Calculated properties

LaLuSc2O6 (Imm2), Cl substituting for O (site 3 of 3), 1 in 18 by MACE-MPA-0+D3(BJ) (machine-learned potential) → ΔE_sub 2.89 eV
BaRu2O6 (Pbam, #55), (1 0 0)-oriented surface, 6.0 Å slab by PBEsol → density of states N(E) averaged over approximately E_F ± 0.2 eV 0.556 states/eV per atom
Pt3AgCu8 (C2/m, #12), (0 0 1)-oriented surface, 12.8 Å slab by PBEsol (remark: doubtful) → density of states N(E) averaged over approximately E_F ± 0.2 eV 0.373 states/eV per atom
SnGe9Si2 (Cm, #8), neutral Ge vacancy (site 5 of 9), 36-atom cell, chemical potentials of the pure elements by r²SCAN → defect formation energy 2.94 eV
Ti4Co3Pd (R-3m, #166), (11-20)-oriented surface, 10.6 Å slab by r²SCAN (remark: doubtful) → E_vac − E_F 4.06 eV
Mg2GaAl2InO8 (Cm) by MACE-MPA-0 (machine-learned potential) → formation energy from the elements -2.58 eV atom⁻¹
ZrTi4Se10 (P-3m1), neutral Se vacancy (site 3 of 5), 45-atom cell by r²SCAN → density of states N(E) averaged over approximately E_F ± 0.4 eV 0.392 states/eV per atom
HgZn3S4 (Pm, #6), As on the S site (site 3 of 4), 1 in every 16 substituted by LDA (remark: doubtful: it includes the strain energy of another functional's geometry) → ΔE_sub 2.67 eV
V2Fe4Ni5Pt (I4mm, #107) by SevenNet-0 (machine-learned potential) → cell volume per atom 11.9 Å³/atom
Hf2InB2 (Cmmm), (110) surface, 12.1 Å film by HSE06 → E_vac − E_F 3.64 eV
MoIr (Pmma, #51) by LAK → density of states N(E) averaged over approximately E_F ± 0.4 eV 0.596 states/eV per atom
zeta-Cu10Sn3 (P6_3/m, #176) by MS0 → density of states N(E) averaged over approximately E_F ± 0.4 eV 0.221 states/eV per atom
TiNb2Mo3 (Amm2, #38), (0 1 0)-oriented surface, 4.6 Å slab by HSE06 → calculated E_g 0.00 eV
La5Ga4Al (P4/mmm, #123) by MACE-MPA-0 (machine-learned potential) → cell volume per atom 26.8 Å³/atom
beta-Si3N4 by BEEF-vdW → calculated largest energy gap near the Fermi level 4.607 eV, calculated energy gap between occupied and unoccupied states 4.607 eV; vs experiment: Si3N4 (cubic spinel, Fd-3m): band gap 4.8 eV (powder, soft X-ray absorption and emission spectroscopy)
SnSi3C (Cm, #8), neutral Si vacancy (site 4 of 6), simulation box of 30 atoms by LDA (remark: doubtful: this method may have relaxed the cell to another structure than the given one) → density of states N(E) averaged over approximately E_F ± 0.4 eV 0.144 states/eV per atom
Mg5Bi (P-62m, #189), (10-10)-oriented surface, 9.6 Å slab by PBEsol → E_vac − E_F 3.53 eV
Ag5In4 (P-1, #2) by LDA → density of states N(E) averaged over approximately E_F ± 0.2 eV 0.324 states/eV per atom
LaPdAg2In4 (R-3m, #166), (10-10)-oriented surface, 5.4 Å slab by AM05 → density of states N(E) averaged over approximately E_F ± 0.2 eV 0.566 states/eV per atom
Zr4Sn2CN (P-3m1, #164), neutral Zr vacancy (next to 3 N), simulation box of 32 atoms by r²SCAN → avg. 1NN radial relaxation around the defect (+ outward, − inward) 0.097 Å, maximum change in position of a host atom 0.101 Å
SnSe5 (C2/m, #12), nanosheet, 4 ML by r²SCAN → conduction band minimum below the vacuum level 5.26 eV
In5Ga3P5Sb3 (P1, #1), Ru on the Ga site (site 2 of 3), 1 in every 6 substituted by HSE06 → calculated energy gap between occupied and unoccupied states 0.000 eV
Hf2ZrSe4Te2 (Cm, #8), nanosheet, 1-layer-thick film by r2SCAN+D3(BJ) → energy of cleavage 0.33 J m⁻²
Ni4Si (I4/m, #87), (1 1 0)-oriented surface, 15.3 Å slab by HSEsol → density of states N(E) averaged over approximately E_F ± 0.2 eV 0.483 states/eV per atom